- Sr2Cu2ZnO2Se2 (space group I4/mmm), (100) surface, 4.0 Å film: PBEsol electron affinity χ 2.95 eV
- NbSe2IBr (space group P-1), sheet, 1 layer: LDA electron affinity χ 4.37 eV
- NaIBr3 (001) (space group P-1), film 16.1 angstroms in thickness: TM electron affinity χ 4.69 eV
- ZnCaP (001) (space group C2/m), film 6.3 angstroms in thickness: r²SCAN electron affinity χ 1.89 eV
- Fr2NbSeBr5 (space group I4mm), (100) surface, 11.3 Å film: r²SCAN electron affinity χ 4.71 eV
- YHOS (010) (space group P21/m), film 3.9 angstroms in thickness: r²SCAN+D3(BJ)-ATM electron affinity χ 1.86 eV
- CaSr2BN3 (110) (space group P4/mmm), film 13.0 angstroms in thickness: PBEsol electron affinity χ 1.66 eV
- Sr2GeO4 (010) (space group Fddd), film 13.0 angstroms in thickness: HISS electron affinity χ 1.96 eV
- LaTeSe2O (101) (space group P4/nmm), film 7.9 angstroms in thickness: r²SCAN-L electron affinity χ 3.93 eV
- SnKF3 (10-11) (space group R-3), film 5.3 angstroms in thickness: r²SCAN electron affinity χ 1.22 eV
- GaAl3P3As (space group P3m1), (11-20) surface, 7.8 Å film: TM electron affinity χ 3.86 eV
- CdK2SiTe4 (100) (space group I-42m), film 12.7 angstroms in thickness: revTPSS electron affinity χ 3.79 eV
- Ag2AlF5, (010) film, about 14 Å thick (on the ordered crystal's own axes), with Cl for the outermost F: r²SCAN electron affinity χ 5.99 eV
- Zn2HgMgS4 (11-20) (space group R3m), film 5.9 angstroms in thickness: LDA electron affinity χ 3.81 eV
- CdPbOCl2 (010) (space group P21/c), film 18.1 angstroms in thickness: r²SCAN electron affinity χ 3.41 eV
- In2PAs (010) (space group Pmc21), film 14.6 angstroms in thickness: PBEsol electron affinity χ 4.30 eV
- ZnEuSbF (101) (space group P4/nmm), film 7.7 angstroms in thickness: PBEsol electron affinity χ 3.39 eV
- SnS (100) (space group P4/nmm), film 10.4 angstroms in thickness: r²SCAN electron affinity χ 3.83 eV; vs experiment: SnS (orthorhombic (GeS-type, Pnma)): electron affinity 3.78 eV ((100) face, photoemission plus optical absorption)
- BeZn2Se2Te (space group P3m1), (11-20) surface, 9.9 Å film: r²SCAN electron affinity χ 3.37 eV
- FeRuSrO6 (11-20) (space group P312), film 7.6 angstroms in thickness: PBEsol (remark: doubtful) electron affinity χ 5.76 eV
- Zn2Hg2S3Se (010) (space group Cm), film 4.0 angstroms in thickness: HSE06 electron affinity χ 3.52 eV
- In5N2P3 (010) (space group Cm), film 5.8 angstroms in thickness: HISS electron affinity χ 4.10 eV
- MnSbS2Cl (space group Pnma), (010) surface, 7.5 Å film: r²SCAN (remark: not the ground state) electron affinity χ 3.95 eV
- IrBiSe (space group P213), (001) surface, 6.3 Å film: HSE12s+SOC electron affinity χ 4.20 eV
- RhAsTe (001) (space group P213), film 15.4 angstroms in thickness: HSE06 electron affinity χ 4.61 eV
- Ba2SeTe (space group R-3m), (11-20) surface, 19.0 Å film: HSE06 electron affinity χ 2.19 eV
- HgSbP (11-20) (space group P3m1), film 9.6 angstroms in thickness: PBEsol+D3 electron affinity χ 4.23 eV
- HgSn2Pb2S5 (010) (space group Cm), film 8.3 angstroms in thickness: PBEsol electron affinity χ 3.63 eV
- Te2As2S (space group R-3m), nanosheet, 1L: LDA electron affinity χ 4.02 eV
- Sn4Ge4Se5Te3 (space group Pm), sheet, 1 layer: LDA (remark: doubtful) electron affinity χ 3.87 eV
- TiSe2, (001) surface slab, t ≈ 8 Å, outermost Se atoms replaced with S: HSE06 electron affinity χ 5.34 eV
- ZrHf2S4Se2, vanadium dopant on a Zr site in a sheet, 1/4 substitution: HISS (remark: doubtful: the run may have ended in a false, metastable or unconverged electronic or spin state) electron affinity χ 6.79 eV